r2SCAN+U gives low-temperature tetragonal La2NiO4 a highest magnetic moment on any atom of 1.61 Bohr magnetons, a magnetic polarization J of 0.00 T and an energy of the lowest non-ferromagnetic order relative to the ferromagnetic state of -119 meV per magnetic atom. Experiment gives it an ordered moment of 1.7 μB (for Ni, roughly). r²SCAN predicts that Ta4CrC4 in I4/m has a highest magnetic moment on any atom of 2.49 Bohr magnetons, a magnetic polarization J of 0.00 T, an absolute DOS spin polarization at EF of 0.00 % and an energy of the lowest non-ferromagnetic order relative to the ferromagnetic state of -53.7 meV per magnetic atom. HSE06 predicts that monoclinic Ge1 Mn3 O8 in Pm has a highest magnetic moment on any atom of 2.62 Bohr magnetons, a magnetic polarization J of 0.29 T and an energy of the lowest non-ferromagnetic order relative to the ferromagnetic state of -22 meV per magnetic atom. r²SCAN gives V2Mn5Co2Al3 in Immm a highest magnetic moment on any atom of 3.52 Bohr magnetons, a magnetic polarization J of 0.13 T and an absolute DOS spin polarization at EF of 54 %. r2SCAN+U predicts that rhombohedral Ba7 Fe2 K1 Nb3 O24 Ti3 in R3m has a highest magnetic moment on any atom of 4.04 Bohr magnetons, a magnetic polarization J of 0.00 T and an energy of the lowest non-ferromagnetic order relative to the ferromagnetic state of -18 meV per magnetic atom. r2SCAN+U gives Cs2KNi3O6 in P6/mmm a highest magnetic moment on any atom of 0.86 Bohr magnetons, a magnetic polarization J of 0.00 T and an energy of the lowest non-ferromagnetic order relative to the ferromagnetic state of -4 meV per magnetic atom. r²SCAN predicts that tetragonal yttrium chromate(V) in I41/a (remark: the magnetic order is undecided) has a highest magnetic moment on any atom of 0.78 Bohr magnetons, a magnetic polarization J of 0.17 T and an energy of the lowest non-ferromagnetic order relative to the ferromagnetic state of 1 meV per magnetic atom. r2SCAN+U gives YCuPt2O6 in Cmmm (remark: the magnetic order is undecided) a highest magnetic moment on any atom of 0.55 Bohr magnetons, a magnetic polarization J of 0.00 T, an absolute DOS spin polarization at EF of 0.00 % and an energy of the lowest non-ferromagnetic order relative to the ferromagnetic state of -3 meV per magnetic atom. r2SCAN+U gives triclinic Cr19 Nd1 O48 in P1 (remark: 4f moments left out) a highest magnetic moment on any atom of 2.31 Bohr magnetons, a magnetic polarization J of 0.04 T and an energy of the lowest non-ferromagnetic order relative to the ferromagnetic state of -17 meV per magnetic atom. r²SCAN gives Mg2NiIrO6 in P21/c a highest magnetic moment on any atom of 1.22 Bohr magnetons, a magnetic polarization J of 0.12 T, an absolute DOS spin polarization at EF of 99 % and an energy of the lowest non-ferromagnetic order relative to the ferromagnetic state of -73 meV per magnetic atom. r2SCAN+U predicts that monoclinic Cs2 Ni2 O12 W3 in C2/c has a highest magnetic moment on any atom of 1.72 Bohr magnetons, a magnetic polarization J of 0.00 T and an energy of the lowest non-ferromagnetic order relative to the ferromagnetic state of -3 meV per magnetic atom. r²SCAN predicts that NpTa3B4O16 in C222 (remark: the magnetic order is undecided) has a highest magnetic moment on any atom of 1.80 Bohr magnetons, a magnetic polarization J of 0.11 T and an energy of the lowest non-ferromagnetic order relative to the ferromagnetic state of 0.0 meV per magnetic atom. GGA-PBEsol predicts that tetragonal Cr1 Ga2 V1 in I4/mmm has a highest magnetic moment on any atom of 1.64 Bohr magnetons, a magnetic polarization J of 0.00 T and an absolute DOS spin polarization at EF of 0.00 %. r2SCAN+rVV10 gives monoclinic Cl2 Ni1 Pt1 S2 in P2/m a highest magnetic moment on any atom of 1.53 Bohr magnetons, a magnetic polarization J of 0.00 T and an energy of the lowest non-ferromagnetic order relative to the ferromagnetic state of -15 meV per magnetic atom. r²SCAN predicts that rhombohedral Al2 Hf1 Mn2 N4 O1 in R-3m has a highest magnetic moment on any atom of 4.15 Bohr magnetons, a magnetic polarization J of 0.00 T and an energy of the lowest non-ferromagnetic order relative to the ferromagnetic state of -87 meV per magnetic atom. r²SCAN predicts that ThHO in F-43m (remark: the magnetic order is undecided) has a highest magnetic moment on any atom of 0.10 Bohr magnetons, a magnetic polarization J of 0.14 T and an absolute DOS spin polarization at EF of 23 %. r2SCAN+U predicts that orthorhombic copper niobate in P222 (remark: the magnetic order is undecided) has a highest magnetic moment on any atom of 0.71 Bohr magnetons, a magnetic polarization J of 0.05 T and an energy of the lowest non-ferromagnetic order relative to the ferromagnetic state of -2 meV per magnetic atom. r²SCAN predicts that orthorhombic B1 Co1 Ru2 in Pnma has a highest magnetic moment on any atom of 1.49 Bohr magnetons, a magnetic polarization J of 0.00 T, an absolute DOS spin polarization at EF of 0.00 % and an energy of the lowest non-ferromagnetic order relative to the ferromagnetic state of -18 meV per magnetic atom. r2SCAN+U predicts that tetragonal K16 Na2 Ni9 O18 in I4/mmm has a highest magnetic moment on any atom of 1.38 Bohr magnetons, a magnetic polarization J of 0.00 T and an energy of the lowest non-ferromagnetic order relative to the ferromagnetic state of -8 meV per magnetic atom. r²SCAN gives CuCo2O4 in I41/amd a highest magnetic moment on any atom of 0.52 Bohr magnetons and a magnetic polarization J of 0.00 T. r2SCAN+U predicts that tetragonal Ba2 Cs1 Ni1 O4 in P4/mbm (remark: the magnetic order is undecided) has a highest magnetic moment on any atom of 0.93 Bohr magnetons, a magnetic polarization J of 0.00 T and an energy of the lowest non-ferromagnetic order relative to the ferromagnetic state of 0.0 meV per magnetic atom. r²SCAN predicts that orthorhombic B24 C4 Mg1 Mn1 in Imm2 has a highest magnetic moment on any atom of 4.18 Bohr magnetons, a magnetic polarization J of 0.00 T and an energy of the lowest non-ferromagnetic order relative to the ferromagnetic state of -17 meV per magnetic atom. r²SCAN gives orthorhombic Gd1 Nd1 O3 in Pna21 (remark: 4f moments left out) a highest magnetic moment on any atom of 6.84 Bohr magnetons, a magnetic polarization J of 0.00 T and an energy of the lowest non-ferromagnetic order relative to the ferromagnetic state of -1 meV per magnetic atom. r²SCAN gives pyrochlore Pb4Ru4O13 a highest magnetic moment on any atom of 1.06 Bohr magnetons, a magnetic polarization J of 0.00 T, an absolute DOS spin polarization at EF of 0.00 % and an energy of the lowest non-ferromagnetic order relative to the ferromagnetic state of -131 meV per magnetic atom. r²SCAN gives Ni3Sb in Pm-3m (remark: the magnetic order is undecided) a highest magnetic moment on any atom of 0.13 Bohr magnetons, a magnetic polarization J of 0.09 T, an absolute DOS spin polarization at EF of 21 % and an energy of the lowest non-ferromagnetic order relative to the ferromagnetic state of 1.3 meV per magnetic atom. r²SCAN predicts that rutile-type chromium dioxide has a highest magnetic moment on any atom of 1.83 Bohr magnetons, a magnetic polarization J of 0.82 T, an absolute DOS spin polarization at EF of 100 % and an energy of the lowest non-ferromagnetic order relative to the ferromagnetic state of 50 meV per magnetic atom. In experiments on it, the saturation magnetisation is 0.651 T (300 K). r²SCAN gives triclinic zirconium difluoride in P-1 a highest magnetic moment on any atom of 0.27 Bohr magnetons, a magnetic polarization J of 0.00 T and an energy of the lowest non-ferromagnetic order relative to the ferromagnetic state of -18 meV per magnetic atom. r2SCAN+rVV10 gives tetragonal Al6 Mn6 Si5 in I4/mmm a highest magnetic moment on any atom of 1.78 Bohr magnetons, a magnetic polarization J of 0.00 T and an absolute DOS spin polarization at EF of 0.00 %. r²SCAN predicts that L10 CoNi in P4/mmm has a highest magnetic moment on any atom of 2.00 Bohr magnetons, a magnetic polarization J of 1.42 T, an absolute DOS spin polarization at EF of 57 % and an energy of the lowest non-ferromagnetic order relative to the ferromagnetic state of 121 meV per magnetic atom. Measurements on Co0.5Ni0.5 (alloy, Fm-3m) find a saturation moment per atom of 1.14 μB. Measurements on CoNi (alloy, Fm-3m) find an ordered moment of 1.8 μB (for Co, neutron diffuse scattering). r²SCAN gives orthorhombic Ge1 Mn1 O4 in Pmmm a highest magnetic moment on any atom of 2.43 Bohr magnetons, a magnetic polarization J of 0.00 T and an energy of the lowest non-ferromagnetic order relative to the ferromagnetic state of -28 meV per magnetic atom. r²SCAN gives tetragonal Ca1 Mn1 Sn1 in P4/nmm a highest magnetic moment on any atom of 4.13 Bohr magnetons, a magnetic polarization J of 0.00 T and an energy of the lowest non-ferromagnetic order relative to the ferromagnetic state of -219 meV per magnetic atom. r2SCAN+U gives LiMnF3 in R-3 a highest magnetic moment on any atom of 4.21 Bohr magnetons, a magnetic polarization J of 0.00 T and an energy of the lowest non-ferromagnetic order relative to the ferromagnetic state of -2 meV per magnetic atom.